Relaxed structures from a DFT study of interstitial H in HfZrO4 (Cmmm)

They can include metastable forms and reference structures, such as a clean host or a free molecule. Learned potentials proposed many of the starting structures, and made any amorphous part.

A periodic cell (HHf12O48Zr12, charge -5), relaxed in r2SCAN with forces of up to 0.23 eV/Å left:
73
Lattice="6.855 -6.8707 0 -6.855 -6.8707 0 0 0 -9.7154" pbc="T T T"
O -1.345 -10.28 -9.657
O -2.058 -6.903 -9.711
O -1.359 -3.467 -9.683
O 2.104 -6.902 -9.545
O 0.013 -12.432 -8.096
Zr 0.044 -10.269 -8.099
O -3.438 -8.969 -8.098
O 3.433 -9.047 -8.096
O 0.028 -8.221 -8.095
Zr -3.386 -6.889 -8.097
Zr 3.589 -6.874 -8.093
O 0.01 -5.567 -8.099
O -3.447 -4.801 -8.097
O 3.45 -4.744 -8.096
Zr 0.019 -3.517 -8.098
O 0.033 -1.356 -8.095
O 2.1 -6.903 -6.649
Hf -3.436 -10.279 -6.472
O -1.347 -10.273 -6.538
O -4.742 -6.899 -6.469
O -2.056 -6.911 -6.485
Hf -3.45 -3.486 -6.469
O -1.361 -3.468 -6.513
O 1.338 -3.444 -6.465
Hf -0.003 -0.024 -6.467
O 1.337 -10.34 -6.447
Hf 0.128 -6.909 -6.389
O 4.827 -6.933 -6.449
O 3.585 -4.778 -5.043
O 0.017 -12.441 -4.867
Zr -0.125 -10.32 -4.852
O 3.469 -9.04 -4.94
O -0.057 -5.503 -4.871
Zr -0.08 -3.449 -4.854
O 0.007 -1.334 -4.862
O -3.45 -9.056 -4.81
O -0.123 -8.278 -4.837
Zr -3.346 -6.94 -4.814
O -3.432 -4.781 -4.829
Zr 3.199 -6.909 -4.749
O -1.433 -10.46 -3.239
O 1.282 -10.332 -3.24
Hf 3.331 -10.221 -3.239
H 2.147 -7.9 -3.234
O -4.756 -6.894 -3.24
O -2.033 -6.884 -3.237
Hf 0.39 -6.864 -3.239
O 4.785 -6.868 -3.24
Hf 6.796 -6.882 -3.237
O 2.217 -5.711 -3.24
Hf 3.276 -3.799 -3.241
O -1.407 -3.392 -3.238
O 1.276 -3.319 -3.24
O -3.453 -9.056 -1.669
Zr -3.35 -6.943 -1.664
Zr 3.197 -6.907 -1.727
O -3.436 -4.78 -1.65
O 0.017 -12.443 -1.61
Zr -0.121 -10.316 -1.631
O -0.128 -8.279 -1.641
O -0.059 -5.504 -1.608
Zr -0.073 -3.449 -1.627
O 0.004 -1.332 -1.615
O 3.469 -9.04 -1.539
O 3.583 -4.776 -1.438
Hf 0.13 -6.905 -0.089
Hf -3.434 -10.28 -0.004
O 1.338 -10.343 -0.032
O -4.744 -6.903 -0.01
O 4.823 -6.933 -0.029
Hf -3.446 -3.486 -0.009
O 1.34 -3.449 -0.013
Hf -0.006 -0.023 -0.005

A periodic cell (HHf12O48Zr12, charge -4, atomic moments summing to 0.7 μB), relaxed in r2SCAN with forces of up to 0.28 eV/Å left:
73
Lattice="6.855 -6.8707 0 -6.855 -6.8707 0 0 0 -9.7154" pbc="T T T"
O -1.324 -10.285 -9.709
Hf 6.777 -6.935 -9.712
O 4.719 -6.841 -9.711
Hf -3.053 -3.454 -9.691
O 1.376 -3.45 -9.701
Hf 3.394 -3.435 -9.711
H -1.289 -2.39 -9.671
Zr -0.235 -3.385 -8.209
O 0.004 -12.39 -8.123
Zr 0.095 -10.228 -8.138
O -3.434 -8.979 -8.091
O 3.285 -8.912 -8.121
O -0.015 -8.119 -8.147
Zr -3.5 -6.872 -8.103
Zr 3.313 -6.866 -8.109
O -3.505 -4.799 -8.101
O 3.434 -4.742 -8.083
O 0.061 -1.263 -8.02
O 0.131 -5.519 -7.934
Hf -3.334 -3.406 -6.568
Hf -0.015 -13.692 -6.484
O -1.331 -10.275 -6.501
O 1.358 -10.274 -6.462
O -2.091 -6.857 -6.497
Hf -0.004 -6.887 -6.488
O 4.766 -6.847 -6.509
O 1.371 -3.379 -6.47
Hf 3.394 -3.424 -6.485
O 2.081 -6.885 -6.424
O -4.781 -6.849 -6.443
O -1.355 -3.391 -6.312
O -0.014 -12.374 -4.859
Zr -0.013 -10.284 -4.87
O -3.396 -8.958 -4.855
O 3.437 -8.963 -4.872
O -0.015 -8.203 -4.869
Zr 3.472 -6.893 -4.864
Zr -3.403 -6.828 -4.863
O 0.009 -5.555 -4.855
O 3.435 -4.751 -4.854
O -3.428 -4.747 -4.875
O -0.008 -1.261 -4.852
Zr 0.101 -3.426 -4.849
O 2.096 -6.941 -3.288
O -4.777 -6.829 -3.269
O -1.364 -3.401 -3.317
Hf -0.013 -13.688 -3.23
O -1.33 -10.279 -3.226
O 1.358 -10.258 -3.249
O -2.083 -6.867 -3.23
Hf 0.006 -6.899 -3.239
O 4.769 -6.828 -3.219
Hf -3.379 -3.423 -3.238
O 1.38 -3.37 -3.211
Hf 3.41 -3.422 -3.226
O 0.197 -5.534 -1.806
O -3.423 -4.775 -1.653
O 0.051 -1.258 -1.693
O -0.005 -12.389 -1.592
Zr 0.064 -10.233 -1.577
O -3.421 -8.975 -1.621
O 3.44 -8.954 -1.618
O -0.031 -8.123 -1.573
Zr -3.484 -6.857 -1.62
Zr 3.343 -6.881 -1.614
O 3.445 -4.751 -1.629
Zr -0.143 -3.392 -1.504
O -1.211 -4.571 -0.058
O 1.411 -10.288 -0.019
O -2.146 -6.974 -0.002
O -4.823 -6.896 -0.014
O 2.013 -6.752 -0.017
Hf -0.139 -6.514 -0.015

A periodic cell (HHf12O48Zr12, charge -5), relaxed in r2SCAN with forces of up to 0.13 eV/Å left:
73
Lattice="6.855 -6.8707 0 -6.855 -6.8707 0 0 0 -9.7154" pbc="T T T"
O 1.416 -10.438 -9.71
Hf 0.022 -7.107 -9.696
O -4.804 -6.701 -9.697
Hf -3.409 -3.547 -9.714
O -1.287 -3.435 -9.709
Hf -3.321 -10.061 -9.643
H -1.838 -8.812 -8.84
Zr -0.192 -10.086 -8.278
Zr -3.283 -7.141 -8.233
O -0.039 -12.374 -8.089
O 3.441 -9.017 -8.109
Zr 3.456 -6.876 -8.107
O 0.072 -5.531 -8.122
O -3.351 -4.816 -8.096
O 3.439 -4.782 -8.099
Zr 0.095 -3.422 -8.104
O 0.043 -1.291 -8.114
O -3.931 -9.047 -7.855
O 0.348 -8.135 -7.907
O 1.356 -10.336 -6.48
O -1.979 -6.993 -6.481
O 4.827 -6.899 -6.507
Hf -6.752 -6.78 -6.527
O -4.73 -6.832 -6.455
Hf 0.064 -6.757 -6.471
Hf -3.473 -3.534 -6.532
Hf 3.416 -3.533 -6.455
O -1.337 -3.414 -6.525
O -1.406 -10.231 -6.434
O 2.171 -6.805 -6.435
O 1.299 -3.593 -6.389
O 0.009 -12.398 -4.863
Zr 0.031 -10.244 -4.895
O -3.46 -9.035 -4.853
O 3.483 -9.029 -4.883
O 0.084 -8.147 -4.867
Zr 3.526 -6.959 -4.865
Zr -3.378 -6.942 -4.875
O -3.361 -4.799 -4.866
Zr -0.065 -3.366 -4.86
O 0.008 -1.3 -4.897
O -0.012 -5.483 -4.847
O 3.459 -4.844 -4.849
O -1.345 -10.313 -3.282
O 1.381 -10.295 -3.287
O -4.735 -6.921 -3.281
O -2.023 -6.888 -3.259
O 2.141 -6.891 -3.29
O 1.344 -3.417 -3.278
Hf -6.768 -6.855 -3.236
O 4.828 -6.9 -3.221
Hf 0.02 -6.781 -3.246
Hf 3.463 -3.551 -3.237
Hf -3.45 -3.482 -3.221
O -1.341 -3.43 -3.206
O -3.365 -9.033 -1.766
O 0.096 -8.167 -1.795
O 0.088 -12.423 -1.692
O -3.408 -4.782 -1.657
O 3.337 -4.804 -1.65
O 3.437 -9.012 -1.622
Zr 3.428 -6.856 -1.625
O 0.132 -5.536 -1.632
Zr 0.06 -3.463 -1.608
O 0.052 -1.312 -1.613
Zr -0.013 -10.215 -1.528
Zr -3.377 -6.997 -1.499
O -1.443 -10.816 -0.186
O -1.913 -6.561 -0.099
Hf 0.028 -13.619 -0.014
O 2.116 -6.934 -0.011
O 4.785 -6.897 -0.018
O 1.402 -3.391 -0.032

A periodic cell (HHf12O48Zr12, charge -5), relaxed in r2SCAN with forces of up to 0.12 eV/Å left:
73
Lattice="6.855 -6.8707 0 -6.855 -6.8707 0 0 0 -9.7154" pbc="T T T"
O -1.33 -10.348 -9.694
O 1.428 -10.198 -9.697
O 1.992 -6.969 -9.681
Hf -0.044 -6.769 -9.684
O 4.753 -6.839 -9.704
Hf -3.389 -3.55 -9.688
O -1.279 -3.535 -9.651
O -2.156 -6.745 -9.637
O 0.033 -12.388 -8.096
Zr 0.014 -10.241 -8.115
O -3.454 -9.017 -8.125
O 3.486 -9.035 -8.09
O -0.062 -8.147 -8.085
Zr -3.515 -6.951 -8.09
Zr 3.419 -6.939 -8.122
O 0.011 -5.472 -8.073
O -3.453 -4.834 -8.073
O 3.398 -4.789 -8.095
Zr 0.078 -3.355 -8.092
O 0.025 -1.288 -8.12
Hf -3.372 -10.334 -6.463
O -1.343 -10.274 -6.517
O 1.375 -10.303 -6.498
O -2.113 -6.895 -6.513
O 2.052 -6.874 -6.505
O 4.774 -6.898 -6.519
Hf 0.008 -6.769 -6.467
Hf 6.801 -6.839 -6.458
Hf -3.438 -3.535 -6.469
O -1.316 -3.417 -6.516
O -4.797 -6.888 -6.438
O 1.368 -3.418 -6.444
O 3.458 -9.017 -5.012
O -0.005 -8.158 -5.003
O -0.028 -12.411 -4.899
O -0.12 -5.521 -4.87
O -3.314 -4.783 -4.867
O 3.471 -4.762 -4.911
O -3.405 -9.002 -4.848
Zr -3.388 -6.847 -4.842
Zr -0.036 -3.462 -4.848
O -0.024 -1.306 -4.849
Zr 0.024 -10.2 -4.74
Zr 3.397 -6.971 -4.75
O 1.483 -10.69 -3.366
O 1.949 -6.426 -3.398
Hf -0.008 -13.635 -3.235
O -1.403 -10.468 -3.217
Hf 3.394 -10.06 -3.188
Hf 0.06 -7.129 -3.17
O -4.748 -6.881 -3.235
O -2.062 -6.927 -3.248
O 4.823 -6.726 -3.218
Hf 3.429 -3.551 -3.24
O -1.356 -3.382 -3.244
O 1.322 -3.421 -3.242
H 1.649 -8.512 -2.412
Zr 0.152 -10.053 -1.767
Zr 3.237 -7.114 -1.783
O 0.056 -12.369 -1.611
O -3.415 -9.016 -1.626
Zr -3.394 -6.88 -1.62
O -0.019 -5.535 -1.621
O -3.402 -4.775 -1.628
O 3.36 -4.809 -1.61
Zr -0.018 -3.435 -1.62
O -0.015 -1.295 -1.625
O 3.813 -9.046 -1.399
O -0.458 -8.138 -1.379
Hf -0.078 -13.646 -0.047
O -4.797 -6.895 -0.032
Hf 3.502 -3.534 -0.046
O 1.368 -3.415 -0.026

A periodic cell (HHf12O48Zr12, charge +1), relaxed in r2SCAN with forces of up to 0.67 eV/Å left:
73
Lattice="6.855 -6.8707 0 -6.855 -6.8707 0 0 0 -9.7154" pbc="T T T"
O 0.013 -12.397 -8.086
Zr 0.046 -10.279 -8.076
O -3.392 -9 -8.118
O 3.438 -8.998 -8.095
O -0.003 -8.174 -8.093
Zr -3.426 -6.888 -8.093
Zr 3.409 -6.891 -8.091
O 0.03 -5.507 -8.115
O -3.438 -4.768 -8.092
O 3.406 -4.765 -8.104
O -0.022 -1.314 -8.118
Zr -0.129 -3.418 -8.028
Hf -0.001 -13.735 -6.476
O -1.353 -10.302 -6.493
O 1.336 -10.292 -6.454
Hf 3.395 -10.311 -6.464
O -4.775 -6.887 -6.48
O -2.08 -6.865 -6.479
Hf 0.001 -6.854 -6.471
O 2.078 -6.871 -6.474
O 4.771 -6.869 -6.482
O 1.33 -3.412 -6.508
Hf 3.418 -3.432 -6.486
O -1.362 -3.423 -6.436
O -0.007 -12.412 -4.857
Zr -0.058 -10.298 -4.857
O -3.44 -8.991 -4.857
O 3.413 -8.985 -4.857
O -0.01 -8.175 -4.857
Zr -3.43 -6.876 -4.857
Zr 3.437 -6.869 -4.857
O 0.008 -5.527 -4.857
O -3.443 -4.764 -4.857
O 3.41 -4.751 -4.857
Zr 0.069 -3.418 -4.858
O 0.003 -1.316 -4.857
O 1.337 -10.292 -3.26
Hf 3.395 -10.311 -3.251
O -1.362 -3.422 -3.279
Hf -0.001 -13.735 -3.238
O -1.353 -10.302 -3.221
O -4.775 -6.887 -3.234
O -2.08 -6.864 -3.235
Hf 0.002 -6.854 -3.243
O 2.078 -6.87 -3.241
O 4.771 -6.87 -3.233
O 1.329 -3.413 -3.207
Hf 3.418 -3.432 -3.228
Zr -0.129 -3.419 -1.688
O 0.012 -12.397 -1.628
Zr 0.045 -10.279 -1.639
O -3.391 -8.999 -1.597
O 3.438 -8.998 -1.619
O -0.004 -8.174 -1.622
Zr -3.426 -6.888 -1.622
Zr 3.41 -6.891 -1.624
O 0.03 -5.507 -1.6
O -3.437 -4.767 -1.622
O 3.406 -4.765 -1.61
O -0.021 -1.314 -1.596
Hf -0.042 -13.673 0
Hf -3.271 -10.363 0
O -1.287 -10.319 0.001
O 1.359 -10.295 0.001
O -4.798 -6.974 0
Hf -0.006 -6.858 0.001
O 2.074 -6.889 0.001
O -2.085 -6.849 0.001
O 4.757 -6.841 0.001
Hf -3.438 -3.455 0
O -1.348 -3.453 0
O 1.391 -3.159 -0.001
H 1.495 -2.164 0

A periodic cell (HHf12O48Zr12, charge -3), relaxed in r2SCAN:
73
Lattice="6.855 -6.8707 0 -6.855 -6.8707 0 0 0 -9.7154" pbc="T T T"
O 1.333 -10.28 -9.699
O 2.143 -6.896 -9.714
O -4.726 -6.831 -9.691
Hf 3.249 -3.458 -9.665
Hf -3.411 -3.424 -9.707
H 0.949 -2.101 -9.658
Hf 0.093 -0.244 -9.699
Zr 0.233 -3.341 -8.242
O 0.01 -12.425 -8.131
Zr -0.058 -10.298 -8.115
O 3.437 -8.974 -8.085
O -3.266 -8.909 -8.078
O -0.002 -8.141 -8.13
Zr -3.332 -6.859 -8.097
Zr 3.516 -6.874 -8.099
O 3.541 -4.788 -8.073
O -3.426 -4.738 -8.09
O -0.016 -5.513 -8.049
O -0.177 -1.288 -7.922
Hf 0.002 -13.656 -6.466
O -1.341 -10.286 -6.452
O 1.344 -10.291 -6.495
O -4.764 -6.864 -6.499
Hf 0.013 -6.829 -6.503
O 2.095 -6.849 -6.507
Hf -3.378 -3.432 -6.481
O -1.356 -3.428 -6.462
Hf 3.375 -3.406 -6.522
O -2.067 -6.829 -6.429
O 4.766 -6.818 -6.417
O 1.382 -3.41 -6.344
O 0.003 -12.351 -4.85
Zr 0.022 -10.25 -4.865
O -3.42 -8.96 -4.862
O 3.399 -8.962 -4.853
O 0.028 -8.173 -4.884
Zr -3.463 -6.88 -4.859
Zr 3.383 -6.837 -4.856
O 3.426 -4.741 -4.855
Zr -0.065 -3.391 -4.875
O 0.012 -5.541 -4.847
O -3.446 -4.754 -4.85
O 0.014 -1.263 -4.848
O -2.101 -6.944 -3.255
O 4.766 -6.824 -3.281
Hf -0.003 -13.659 -3.235
O 1.336 -10.295 -3.224
O -1.347 -10.237 -3.236
Hf -0.008 -6.878 -3.238
O 2.078 -6.855 -3.206
O -4.771 -6.835 -3.221
Hf -3.415 -3.421 -3.229
O -1.381 -3.428 -3.229
O 1.359 -3.416 -3.247
Hf 3.398 -3.431 -3.24
O -0.122 -1.295 -1.774
O -0.179 -5.563 -1.726
O 3.538 -4.767 -1.661
O 0.024 -12.431 -1.57
Zr -0.035 -10.311 -1.581
O -3.555 -8.984 -1.575
O 3.424 -8.972 -1.626
O 0.035 -8.166 -1.585
Zr -3.384 -6.865 -1.608
Zr 3.497 -6.843 -1.618
O -3.458 -4.759 -1.621
Zr 0.043 -3.4 -1.541
O 1.394 -4.241 -0.209
O -1.388 -10.3 -0.01
O 4.825 -6.936 -0.008
O -2.039 -6.816 -0.022
Hf 0.091 -6.706 -0.021
O -1.39 -3.461 -0.015

A periodic cell (HHf24O96Zr24, charge -5), relaxed in r2SCAN with forces of up to 0.11 eV/Å left:
145
Lattice="-13.71 0 0 -6.855 -6.8707 9.7154 -6.855 6.8707 9.7154" pbc="T T T"
Zr -10.178 -0.259 1.475
Zr -3.457 -0.019 1.622
O -6.532 -1.26 1.816
O -8.866 -0.106 3.237
O -15.781 -0.029 3.219
Hf -13.665 0.029 3.24
Hf -6.82 0.115 3.25
O -11.635 0.031 3.252
O -4.721 0.084 3.293
Zr -13.808 -3.411 4.849
O -13.728 -1.32 4.845
Zr -10.269 -0.037 4.77
O -3.407 2.083 4.814
O -17.129 -2.126 4.857
O -10.34 -2.136 4.883
O -6.823 -1.293 4.877
Zr -17.082 -0.033 4.854
O -13.718 1.329 4.861
O -6.851 1.372 4.921
O -10.249 2.087 4.853
Zr -13.709 3.46 4.919
O -11.607 -0.022 6.446
O -15.074 3.41 6.449
Hf -17.181 -3.458 6.513
O -15.093 -3.451 6.511
O -12.395 -3.426 6.46
Hf -10.307 -3.436 6.476
O -8.229 -3.409 6.472
O -5.541 -3.426 6.457
O -15.774 0.005 6.502
Hf -13.682 0.003 6.503
O -8.928 -0.02 6.476
Hf -6.852 -0.002 6.476
O -4.767 -0.021 6.458
Hf -17.129 3.326 6.493
O -12.334 3.447 6.455
Hf -10.298 3.418 6.458
O -8.202 3.47 6.481
O -5.521 3.459 6.463
O -13.676 5.57 7.922
O -17.086 4.724 7.951
O -13.619 -5.529 8.089
O -6.912 -5.528 8.075
O -17.195 -4.757 8.075
O -10.299 -4.766 8.107
Zr -13.704 -3.462 8.104
Zr -6.874 -3.425 8.062
O -17.169 -2.124 8.102
O -10.3 -2.116 8.106
O -13.701 -1.32 8.105
O -6.855 -1.316 8.104
Zr -17.159 0.027 8.104
Zr -10.294 -0.005 8.069
O -13.612 1.302 8.051
O -6.851 1.332 8.102
O -17.253 2.077 8.071
O -10.243 2.097 8.08
Zr -6.841 3.451 8.108
O -10.279 4.744 8.095
O -6.859 5.567 8.099
Zr -13.742 3.525 8.219
O -15.662 -6.53 9.63
O -15.176 2.922 9.552
O -8.961 -6.857 9.718
Hf -6.859 -6.835 9.714
O -18.565 -6.693 9.735
Hf -17.151 -3.52 9.718
O -19.243 -3.441 9.713
O -15.063 -3.419 9.71
O -12.362 -3.415 9.726
Hf -10.289 -3.446 9.721
O -8.214 -3.423 9.71
O -18.499 -0.022 9.728
O -15.798 -0.033 9.704
O -11.621 0.005 9.72
O -8.941 -0.01 9.709
Hf -6.864 0.018 9.719
Hf -13.717 0.098 9.711
O -12.306 3.299 9.732
Hf -10.295 3.41 9.719
O -8.176 3.428 9.73
O -19.204 3.476 9.681
Hf -13.735 6.635 9.737
O -11.629 6.827 9.696
Hf -17.055 3.683 9.786
H -15.567 4.96 10.556
Zr -13.922 3.659 11.154
O -20.629 -5.524 11.347
O -13.676 -5.523 11.338
O -17.125 -4.789 11.337
O -10.289 -4.766 11.326
Zr -20.572 -3.422 11.344
Zr -13.726 -3.441 11.327
O -17.15 -2.132 11.334
O -10.284 -2.116 11.332
O -20.578 -1.315 11.329
O -13.704 -1.302 11.328
Zr -17.13 0.012 11.325
Zr -10.287 -0.006 11.35
O -20.567 1.334 11.319
O -13.738 1.349 11.342
O -17.164 2.093 11.346
O -10.246 2.093 11.345
Zr -20.494 3.469 11.337
O -10.298 4.749 11.33
O -20.57 5.565 11.331
O -17.661 4.698 11.572
O -19.224 -3.451 12.95
Hf -17.149 -3.505 12.903
Hf -13.703 0.065 12.905
O -12.38 3.429 12.95
O -21.937 3.473 12.917
O -21.917 -3.416 12.954
O -15.056 -3.437 12.955
O -12.369 -3.429 12.957
Hf -10.281 -3.434 12.965
O -22.65 -0.018 12.957
Hf -20.575 0.008 12.958
O -18.486 -0.001 12.953
O -15.797 0.002 12.954
O -11.63 0.011 12.959
O -19.3 3.285 13.042
Hf -17.196 3.338 12.975
Hf -10.347 3.414 12.951
O -15.157 3.516 12.991
O -20.547 -1.305 14.55
O -20.618 1.345 14.531
Zr -13.725 3.478 14.473
Zr -13.719 -3.38 14.586
O -17.132 -2.137 14.556
O -10.304 -2.13 14.557
O -13.726 -1.297 14.558
Zr -17.134 -0.051 14.579
Zr -23.993 -0.028 14.644
O -13.737 1.348 14.57
O -17.162 2.066 14.638
O -10.289 2.102 14.574
O -22.632 0.01 16.182
O -18.471 0 16.172
O -15.795 -0.034 16.194
Hf -13.698 0.02 16.174
O -11.657 -0.024 16.187
Hf -20.582 0.103 16.198
Zr -17.157 -0.014 17.809
Zr -23.978 -0.109 17.954

A periodic cell (HHf24O96Zr24, charge -4, atomic moments summing to 0.7 μB), relaxed in r2SCAN with forces of up to 0.14 eV/Å left:
145
Lattice="-13.71 0 0 -6.855 -6.8707 9.7154 -6.855 6.8707 9.7154" pbc="T T T"
Zr -10.316 0.002 1.617
Zr -3.483 -0.025 1.615
O -15.8 -0.001 3.223
Hf -13.72 0.038 3.226
O -11.631 0.031 3.249
O -8.951 0.004 3.23
Hf -6.868 0.013 3.238
O -4.791 0.035 3.257
O -3.434 -2.109 4.833
O -6.868 -1.341 4.803
O -6.87 1.309 4.849
O -10.277 -2.113 4.862
O -13.706 -1.305 4.857
Zr -17.121 -0.027 4.853
Zr -10.283 0.003 4.863
O -13.735 1.333 4.882
O -17.141 2.105 4.869
O -10.309 2.105 4.856
Zr -13.734 3.433 4.89
Zr -6.826 3.425 4.935
Hf -17.121 -3.43 6.42
O -4.772 -0.087 6.434
O -8.253 3.439 6.391
Hf -10.275 -3.455 6.482
O -15.061 -3.428 6.478
O -12.346 -3.442 6.519
O -8.199 -3.429 6.467
O -5.513 -3.413 6.476
Hf -6.863 -0.065 6.48
O -15.812 0 6.498
Hf -13.742 -0.018 6.472
O -11.654 -0.02 6.462
O -8.952 -0.021 6.476
Hf -17.162 3.443 6.484
O -15.06 3.435 6.492
O -12.37 3.433 6.474
Hf -10.277 3.421 6.532
O -5.495 3.479 6.474
O -6.666 1.31 7.907
O -6.814 5.589 8.034
O -13.739 -5.546 8.098
O -6.868 -5.527 8.114
O -17.148 -4.756 8.083
O -10.275 -4.769 8.092
Zr -13.739 -3.437 8.073
Zr -6.864 -3.379 8.095
O -17.158 -2.11 8.093
O -10.303 -2.141 8.084
O -13.74 -1.327 8.099
O -6.901 -1.285 8.134
Zr -17.226 0.003 8.099
Zr -10.334 -0.016 8.097
O -13.724 1.309 8.096
O -17.143 2.107 8.088
O -10.284 2.059 8.076
Zr -13.663 3.431 8.145
O -17.129 4.772 8.103
O -10.273 4.765 8.109
O -13.716 5.554 8.104
Zr -6.997 3.445 8.214
O -8.961 -6.852 9.722
O -15.813 -6.849 9.715
O -11.661 -6.818 9.692
Hf -10.305 -3.455 9.716
O -19.227 -3.425 9.713
Hf -17.15 -3.435 9.7
O -15.077 -3.436 9.72
O -12.384 -3.443 9.718
O -8.22 -3.434 9.715
O -9.002 -0.147 9.715
O -15.843 -0.021 9.712
Hf -13.767 0.004 9.714
O -11.683 -0.048 9.701
O -18.548 0.06 9.719
Hf -7 0.339 9.71
O -8.056 2.271 9.675
O -19.204 3.418 9.737
Hf -17.194 3.432 9.717
O -15.043 3.425 9.722
O -12.332 3.413 9.698
H -8.146 4.436 9.75
Hf -6.901 6.801 9.719
O -18.503 6.868 9.713
Hf -13.734 6.867 9.712
Hf -9.899 3.379 9.756
Zr -20.794 3.452 11.245
O -20.573 -5.527 11.317
O -13.732 -5.545 11.328
O -17.154 -4.755 11.333
O -10.3 -4.758 11.338
Zr -20.578 -3.376 11.327
O -17.162 -2.113 11.326
O -10.322 -2.146 11.345
O -20.605 -1.284 11.296
O -13.739 -1.328 11.33
Zr -17.222 0.004 11.323
Zr -10.349 -0.028 11.33
O -13.72 1.306 11.333
O -10.381 2.032 11.327
O -17.129 2.103 11.342
Zr -13.621 3.432 11.294
O -17.119 4.772 11.328
O -10.435 4.809 11.301
O -13.708 5.558 11.325
Zr -13.731 -3.436 11.354
O -20.52 5.59 11.404
O -20.436 1.32 11.516
Hf -10.203 3.437 12.836
O -12.373 -3.442 12.947
Hf -20.582 -0.059 12.947
O -22.67 -0.012 12.945
O -15.816 -0.007 12.937
Hf -17.145 3.441 12.94
O -15.04 3.434 12.934
O -19.176 3.477 12.94
Hf -10.298 -3.452 12.958
O -21.922 -3.427 12.954
O -19.234 -3.415 12.957
Hf -17.14 -3.43 12.972
O -15.075 -3.431 12.952
O -18.487 -0.075 12.985
Hf -13.743 -0.018 12.96
O -11.661 -0.044 12.972
O -12.357 3.421 12.96
O -21.942 3.43 13.14
O -13.727 1.327 14.549
Zr -20.462 3.426 14.503
Zr -13.701 3.43 14.528
O -17.155 -2.117 14.582
O -10.279 -2.111 14.569
O -20.587 -1.343 14.621
O -13.733 -1.312 14.578
Zr -17.13 -0.019 14.571
Zr -10.286 0.019 14.563
O -20.546 1.303 14.588
O -17.146 2.102 14.563
O -10.304 2.103 14.559
O -22.66 0.001 16.198
Hf -20.577 0.011 16.191
O -18.492 -0.006 16.19
O -15.799 0.013 16.19
Hf -13.717 0.036 16.208
O -11.633 0.028 16.182
Zr -24.02 0.005 17.809
Zr -17.158 -0.037 17.814

A periodic cell (HHf24O96Zr24, charge -5), relaxed in r2SCAN:
145
Lattice="-13.71 0 0 -6.855 -6.8707 9.7154 -6.855 6.8707 9.7154" pbc="T T T"
O -4.814 -0.002 0.19
Zr -3.329 0.011 1.541
Zr -10.268 0.007 1.567
Hf -13.705 0.012 3.237
O -11.626 -0.006 3.227
O -8.945 -0.018 3.235
Hf -6.843 -0.005 3.177
O -4.786 -0.004 3.242
O -15.779 0.006 3.275
O -13.736 -1.292 4.843
Zr -3.454 0 4.832
O -6.876 1.32 4.848
Zr -13.779 -3.416 4.862
Zr -6.951 -3.437 4.861
O -10.328 -2.145 4.891
O -3.468 -2.108 4.859
O -6.881 -1.324 4.855
Zr -10.294 -0.053 4.859
O -13.711 1.318 4.852
O -10.298 2.098 4.875
O -3.468 2.109 4.858
Zr -6.899 3.429 4.852
Hf -10.44 -3.781 6.475
O -8.274 -3.497 6.475
Hf -17.202 -3.441 6.474
O -15.123 -3.367 6.474
O -5.569 -3.412 6.474
O -12.431 -3.271 6.473
O -15.812 0.005 6.478
Hf -13.734 0.012 6.475
O -11.646 0.001 6.473
O -8.946 -0.009 6.476
Hf -6.872 -0.002 6.475
O -4.8 0 6.472
O -15.108 3.34 6.476
Hf -17.174 3.438 6.474
O -12.399 3.415 6.473
O -8.234 3.445 6.475
O -5.543 3.409 6.474
Hf -10.346 3.523 6.475
O -13.796 -5.46 8.089
O -6.862 -5.54 8.1
O -17.16 -4.741 8.092
Zr -13.778 -3.416 8.086
Zr -6.949 -3.437 8.088
O -17.181 -2.108 8.089
O -10.33 -2.146 8.057
O -13.734 -1.291 8.107
O -6.879 -1.324 8.094
Zr -10.298 -0.052 8.091
Zr -17.171 0.001 8.115
O -13.707 1.318 8.098
O -6.872 1.32 8.102
O -17.181 2.11 8.091
O -10.299 2.098 8.075
Zr -6.897 3.428 8.095
Zr -13.77 3.455 8.089
O -17.149 4.749 8.083
O -13.849 5.483 8.057
O -6.848 5.532 8.086
O -10.262 4.721 8.165
O -10.136 -4.745 8.29
O -15.79 -6.857 9.708
O -19.248 -3.435 9.696
Hf -17.176 -3.415 9.718
O -15.095 -3.396 9.729
O -12.389 -3.419 9.712
Hf -10.303 -3.366 9.71
O -8.209 -3.351 9.75
O -18.495 -0.007 9.709
O -15.779 0.007 9.666
Hf -13.705 0.013 9.713
O -11.626 -0.006 9.724
O -8.944 -0.021 9.713
O -19.242 3.432 9.707
Hf -17.16 3.423 9.714
O -15.082 3.405 9.727
O -12.38 3.429 9.707
Hf -10.302 3.4 9.698
O -8.216 3.407 9.721
O -8.901 6.828 9.695
Hf -6.869 6.863 9.705
Hf -20.553 -0.006 9.773
O -20.576 -5.542 11.322
O -13.734 -5.539 11.318
O -17.164 -4.762 11.307
O -10.281 -4.738 11.345
Zr -13.725 -3.459 11.319
Zr -20.565 -3.407 11.337
O -17.144 -2.127 11.333
O -13.711 -1.326 11.33
O -20.596 1.333 11.345
O -13.722 1.33 11.344
O -17.132 2.133 11.318
Zr -20.579 3.411 11.344
Zr -13.71 3.465 11.327
O -10.29 4.743 11.332
O -17.158 4.78 11.277
O -20.565 5.545 11.335
O -13.725 5.543 11.309
O -10.304 -2.091 11.387
O -20.578 -1.328 11.357
Zr -17.033 0.01 11.406
Zr -10.267 0.007 11.383
O -10.308 2.108 11.357
O -18.522 0.012 12.755
O -21.938 -3.467 12.936
O -15.072 -3.466 12.942
Hf -10.306 -3.448 12.95
O -21.949 3.477 12.934
O -15.063 3.519 12.915
Hf -10.322 3.455 12.945
Hf -17.157 -3.473 12.967
O -19.236 -3.441 12.959
O -12.388 -3.439 12.96
O -22.643 0.011 12.956
O -15.756 -0.042 12.973
Hf -13.724 -0.007 12.959
O -11.626 0.003 12.962
O -12.393 3.437 12.97
O -19.243 3.453 12.951
Hf -17.158 3.503 12.954
Hf -20.483 -0.005 13.099
O -16.988 2.126 14.376
O -17.116 -2.149 14.499
Zr -20.627 -3.416 14.575
O -10.294 -2.123 14.581
O -20.711 -1.389 14.609
O -13.704 -1.338 14.578
Zr -23.932 0.005 14.612
O -13.717 1.332 14.565
O -20.654 1.411 14.575
O -10.304 2.13 14.572
Zr -17.371 0 14.658
H -18.426 -0.992 16.193
O -22.639 0.027 16.19
Hf -20.17 0.046 16.19
O -15.807 0.01 16.192
Hf -13.803 0.001 16.189
O -11.632 0.011 16.189
O -18.341 1.187 16.189
Zr -17.371 -0.001 17.718
Zr -23.935 0.005 17.766
Hf -20.488 -0.003 19.285
O -25.337 0.003 19.418
